Simulation summary

Task: estimate the r2SCAN result for PuCoGa (C2/m).
Answer: volume per atom 18.1 A^3/atom

Q: What does r2SCAN+rVV10 give for PtPb2 (I4/mcm)?
A: The volume per atom is 23.4 A^3/atom.

Q: What does PBE give for Heusler Co2ZrSn (Fm-3m)?
A: The volume per atom is 15.6 A^3/atom.
When it is measured, the volume is 15.13 Å³/atom (diffraction).

Q: What does r2SCAN give for TlBi2ReO8 (C2/m)?
A: The volume per atom is 15.0 A^3/atom.

Task: estimate the r2SCAN+rVV10 result for Cs3Cu2I5 (Pnma).
Answer: volume per atom 41.5 A^3/atom
Measurements on it find a volume of 42.61 Å³/atom (diffraction).

Q: What does r2SCAN+rVV10 give for BeCN2 (Cmc2_1)?
A: The volume per atom is 8.2 A^3/atom.

Task: estimate the r2SCAN+rVV10 result for BaScInSe4 (Pnma).
Answer: volume per atom 26.2 A^3/atom

Q: What does r2SCAN give for Al2H3F3 (R-3)?
A: The volume per atom is 9.7 A^3/atom.

Task: estimate the r2SCAN result for Rb2MoO4 (Pnma).
Answer: volume per atom 20.4 A^3/atom
In the lab, Rb2MoO4 (C2/m) shows a volume of 20.24 Å³/atom (diffraction).

Q: What does PBE give for LaPt3 (Pm-3m)?
A: The volume per atom is 19.0 A^3/atom.
Experimentally, LaPt3 (Pm-3m) has a volume of 16.91 Å³/atom (diffraction).

Task: estimate the r2SCAN result for Nd3AlTi3O12 (P1).
Answer: volume per atom 11.8 A^3/atom

Q: What does HSE06+D3 give for InIO5 (C2/m)?
A: The volume per atom is 14.2 A^3/atom.